First-principles data

monoclinic SnPb2Se2Te (space group C2/m, monoclinic), antimony incorporated on the tin sublattice (Sb(Sn)), substitution level 1/5 / DFT (PBEsol) / unit-cell parameter a: 7.547 angstrom / b: 13.09 angstrom / unit-cell parameter c: 4.349 angstrom / mean dopant–neighbour distance over the 6 closest atoms: 2.955 angstrom / relative change in volume per atom: 0.754 %
orthorhombic Sc2AlN3 (space group Immm, orthorhombic) / DFT (PBE) / unit-cell parameter a: 3.085 angstrom / b: 4.466 angstrom / unit-cell parameter c: 9.237 angstrom
rutile-type zirconium dioxide (space group P42/mnm, tetragonal) / DFT (PBEsol) / unit-cell parameter a: 4.854 angstrom / unit-cell parameter c: 3.243 angstrom / D_calc: 5.356 g/cm^3 / average distance from each atom to its closest neighbor: 2.098 angstrom / shortest interatomic distance: 2.098 angstrom; vs measured: ZrO2 (baddeleyite, P21/c): density = 5.89 g/cm³ (specific gravity)
hexagonal Sc2In (space group P63/mmc, hexagonal) / DFT (PBEsol) / unit-cell parameter a: 4.988 angstrom / unit-cell parameter c: 6.197 angstrom / D_calc: 5.092 g/cm^3 / average distance from each atom to its closest neighbor: 2.953 angstrom / shortest interatomic distance: 2.880 angstrom; vs measured: a = 5.05, c = 6.3 Å (powder)
PdCoO2 delafossite, nitrogen incorporated on the oxygen sublattice (N(O)), 25% N substitution / DFT (PBE) / unit-cell parameter a: 2.859 angstrom / unit-cell parameter c: 17.82 angstrom / mean dopant–neighbour distance over the 4 closest atoms: 1.878 angstrom / relative change in volume per atom: -0.349 %
hexagonal lanthana (space group P6/mmm, hexagonal), nitrogen incorporated on the oxygen sublattice (N(O)), substitution level 1/18 / DFT (PBE) / unit-cell parameter a: 6.392 angstrom / unit-cell parameter c: 3.298 angstrom / mean dopant–neighbour distance over the 4 closest atoms: 2.522 angstrom / relative change in volume per atom: 0.784 %
Ge2Si (space group P3m1) / r2SCAN meta-GGA / unit-cell parameter a: 3.950 angstrom / unit-cell parameter c: 9.667 angstrom
beta-tin (space group I41/amd, tetragonal) / DFT (PBE) / unit-cell parameter a: 5.924 angstrom / unit-cell parameter c: 3.224 angstrom / D_calc: 6.969 g/cm^3 / average distance from each atom to its closest neighbor: 3.070 angstrom / shortest interatomic distance: 3.070 angstrom; vs measured: a = 5.82, c = 3.17 Å (white, tetragonal), density = 7.31 g/cm³ (β (white), 293 K)